DFT results

## InKS2 (I-42d)
PBE results
calculated band gap: 1.99 eV

## Cu3Au (11-20) surface (R-3m), thickness t = 4.0 Å
PBEsol results
calculated band gap: 0.00 eV
observed: bulk Cu3Au (phase not stated): band gap 0 eV (metallic, no gap)

## thortveitite-type Cd2As2O7 (1 1 0) surface (C2/m), thickness t = 16.7 Å
PBEsol results
calculated band gap: 1.63 eV

## rock-salt AgCl (Fm-3m)
LDA results
calculated band gap: 0.51 eV
observed: band gap 3.25 eV

## SnTiHf2Y4O14 (C2/m)
HSEsol results
calculated band gap: 4.69 eV

## monoclinic TaBiBa2O6
HSE06@PBE results
calculated band gap: 3.64 eV
observed: TaBiBa2O6 (R-3): band gap 3.2 eV (film, 40 nm, optical absorption)

## CsAsF6 (R-3)
PBE results
calculated band gap: 5.74 eV

## BiSc3O4Se2 (Amm2)
PBE results
calculated band gap: 0.93 eV

## NbTaCN (11-20) surface (P3m1), thickness t = 7.5 Å
PBEsol results
calculated band gap: 0.00 eV

## RhRu3 (Imm2)
LAK results
calculated band gap: 0.00 eV

## LiAgCl2 (P4/mmm)
PBEsol results
calculated band gap: 1.17 eV

## α-Li2O (1 1 1) surface, thickness t = 13.4 Å
HSE06@PBE results
calculated band gap: 4.32 eV
observed: bulk Li2O (Fm-3m): band gap 8.0 eV (single crystal)

## 1T-VS2, 2D sheet, 1-layer-thick film
rev-vdW-DF2 results
calculated band gap: 0.00 eV

## YScN2, (100) film, about 8 Å thick ({110} on the underlying cubic axes), with La for the outermost Y
HSE06 results
calculated band gap: 0.43 eV

## low cristobalite (SiO2)
HSE06@PBE results
calculated band gap: 7.26 eV
observed: SiO2 (quartz, P3121): band gap 9.0 eV (approximate)

## InAlCTe (R3m), (11-20) surface, 5.8 Å film
LDA results
calculated band gap: 0.30 eV

## HfGeO4 (I41/a), (001) surface, 5.3 Å film
HSE06@PBE results
calculated band gap: 5.03 eV

## ordered In0.5Al0.5Sb (11-20) surface (R3m), thickness t = 4.5 Å
PBE results
calculated band gap: 1.21 eV

## ordered Sn0.5Ge0.5O2 (1 0 0) surface (P-42_1m), thickness t = 9.2 Å
LDA results
calculated band gap: 1.47 eV

## Mo2W (0001) surface (P-3m1), thickness t = 10.9 Å
r2SCAN+rVV10 results
calculated band gap: 0.00 eV

## Al2CTe (11-20) surface (R3m), thickness t = 3.6 Å
PBEsol results
calculated band gap: 1.44 eV

## ordered Ge1.5Sn1.5N4 (Pm)
LDA results
calculated band gap: 0.68 eV

## Al3Ga2P2As3 (Imm2)
PBE results
calculated band gap: 1.36 eV

## ZrHf2S6, 2D sheet
r²SCAN results
calculated band gap: 1.47 eV